Simulation summary

Measurements on Li3P (P63/mmc) find a volume of 14.63 Å³/atom (167 K, diffraction). PBE gives Li$_3$P (space group P6/mmm, #191) a volume per atom of 19.7 Å³ per atom. PET-MAD-S 1.6 (machine-learned potential) gives PdPtSi$_2$ (space group Pmn2$_1$, #31) (under uniaxial strain of -3% in the [100] direction) a volume per atom of 14.8 Å³ per atom. As measured, unstrained BrNZr (Pmmn) has a volume of 21.37 Å³/atom (diffraction). PBE+D3(BJ) predicts that BrNZr (space group Pmmn, #59) (under biaxial strain of +1.6% in the (001) plane) has a volume per atom of 21.7 Å³ per atom. PBE+D3 predicts that BaCaMg4As4 (space group P2/m) has a volume per atom of 25.0 Å³ per atom. RPBE+D3 gives Cu2TeSe (space group P-6m2) a volume per atom of 18.8 Å³ per atom. PBEsol predicts that C$_5$PbSi$_5$Sn (space group Cm, #8) has a volume per atom of 13.3 Å³ per atom. MACE-MPA-0 (machine-learned potential) gives O$_6$TeW (space group P4/mmm, #123) a volume per atom of 14.2 Å³ per atom. PBEsol gives Al$_3$GaN$_4$ (space group Cm, #8) (under biaxial strain of +2.4% in the (001) plane) a volume per atom of 11.0 Å³ per atom. PBE predicts that GePb$_5$W$_3$ (space group Fmm2, #42) has a volume per atom of 22.1 Å³ per atom. PET-OMat-S (machine-learned potential) gives CoSi$_8$W$_3$ (space group Immm, #71) a volume per atom of 13.4 Å³ per atom. PBEsol predicts that Al$_8$Fe$_4$Th (space group I4/mmm, #139) has a volume per atom of 14.6 Å³ per atom. SevenNet-l3i5 (machine-learned potential) predicts that AlGaNd$_2$O$_6$ (space group R$\bar{3}$, #148) (under biaxial strain of +1.5% in the (0001) plane) has a volume per atom of 11.6 Å³ per atom.